DFT results

LAK predicts that neutral O at an interstitial site (O(i)) in Mg4Ta2Se9 in P-3c1 (30-atom cell, chemical potentials of the pure elements) (remark: doubtful: it includes the strain energy of another functional's geometry) has a defect formation enthalpy ΔHf of -1.7 eV.

r2SCAN+rVV10 predicts that I incorporated on the Se sublattice (I(Se)) in CdI2-type tin diselenide (1 out of 18) has a computed width of the largest electronic gap close to EF of 0.902 eV and a computed HOMO-LUMO energy gap ΔEHL of 0.000 eV. As measured, undoped SnSe2 (P-3m1) has a band gap of 1.0 eV.

r2SCAN+D3(BJ) predicts that I substituting for Se (site 5 of 7) in Al8Se7S in Pm (1 in 14) has a computed width of the largest electronic gap close to EF of 0.600 eV and a computed HOMO-LUMO energy gap ΔEHL of 0.328 eV.

vdW-DF2 predicts that Cd incorporated on the In sublattice (Cd(In)) in ordered In0.25Al0.75As0.25Sb0.75 in R3m (1 out of 4) (remark: doubtful: it includes the strain energy of another functional's geometry) has a substitutional energy of 0.2 eV.

LAK gives W incorporated on the Ta sublattice (W(Ta)) (next to 3 Ag, 3 Cu and 6 Ta) in Ta2AgCu3 in P3m1 (12.5% W substitution) an electronic DOS in a window of about ±0.4 eV centered on the Fermi energy of 0.521 states/eV per atom.

r2SCAN predicts that Sb4SeSTe4 in P1 has a unit-cell edge length a of 4.202 angstrom, a unit-cell parameter b of 7.341 angstrom and a c of 10.92 angstrom.

PBEsol gives a (001)-oriented film of Sr2FeO4 (with a thickness of about 12 Å, orientation given in the ordered crystal's own axes) a maximum spin magnetic moment on a single atom of 2.754 μ_B.

LDA gives an ultrathin sheet of ordered Hf0.8Zr0.2S2 in C2/m (thickness 1 layer) an ionization energy of 6.4 eV.

PBE gives platinum tetrafluoride in Fdd2 a unit-cell edge length a of 9.481 angstrom, a unit-cell parameter b of 9.595 angstrom, a c of 6.041 angstrom, a mass density of 6.553 g/cm^3, an average nearest-neighbor distance of 1.927 angstrom and a shortest interatomic distance of 1.884 angstrom. As measured, it has a = 9.284, b = 9.59, c = 5.712 Å (293 K, diffraction, on the paper's own axes) and a density of 7.08 g/cm³.

PBE predicts that a rutile hafnium oxide(100) slab in P4_2/mnm (d_slab = 9.6 Å) (remark: doubtful: it includes the strain energy of another functional's geometry) has a surface energy σ of 1.3 J m⁻².

PBE gives Zn incorporated on the Ga sublattice (Zn(Ga)) in zinc-blende gallium antimonide (1 out of 16) a unit-cell edge length a of 6.209 angstrom, a mean dopant–neighbour distance over the 4 closest atoms of 2.649 angstrom and a volume change per atom of -0.444 %.

r2SCAN gives a neutral Se interstitial in Zn3SeTe2 in P3m1 (24-atom cell) a maximum atomic displacement in the host lattice of 1.362 angstrom.

PBE gives AgHF2 in R-3m a formation energy from the elements of -1.3 eV/atom.

PBE gives a FeB-type titanium monosilicide(010) slab in Pnma (d_slab = 9.1 Å) a surface energy σ of 1.9 J m⁻².

vdW-DF-cx predicts that ordered GaP0.25Sb0.75 in Amm2 has an average volume per atom of 27 Å³/atom.

r2SCAN+rVV10 predicts that a neutral vacant Se site (Va(Se)) in 2H-tungsten diselenide in P6_3/mmc (24-atom supercell, Se-rich conditions) (remark: doubtful: it includes the strain energy of another functional's geometry) has a defect formation enthalpy ΔHf of 3.2 eV.

PET-MAD-S 1.6 (machine-learned potential) predicts that WMo2N3 in P-6m2 has an elastic stiffness c44 of 70.17 GPa.

PBE gives a CoNi2Si6(001) slab in Immm (d_slab = 17.0 Å) (remark: doubtful: it includes the strain energy of another functional's geometry) a surface energy σ of 1.3 J m⁻².

PBEsol gives a WMoC(11-20) slab in P3m1 (d_slab = 6.1 Å) an electronic DOS in a window of about ±0.2 eV centered on the Fermi energy of 0.828 states/eV per atom.

PBEsol gives the (010) surface of MoP2 in Cmc21 (11.2 Å film) a work function of 4.8 eV.

PBE+D3(BJ) gives a neutral O vacancy (next to 1 Ge and 2 Sn) in SnGeO4 in Cmmm (24-atom cell, from the pure elements) (remark: doubtful: it includes the strain energy of another functional's geometry) a defect formation enthalpy ΔHf of 3.4 eV.

PBEsol+D3(BJ) gives a FeSi-type AuBe(001) slab (d_slab = 4.7 Å) (remark: doubtful: it includes the strain energy of another functional's geometry) a surface energy σ of 2.1 J m⁻².

PBEsol predicts that Sr2TiNbO6 in I4/m has a unit-cell edge length a of 5.580 angstrom and a c of 7.941 angstrom.

PBEsol predicts that a MnFe(110) slab in Pm-3m (d_slab = 5.9 Å) has a work function of 5.0 eV.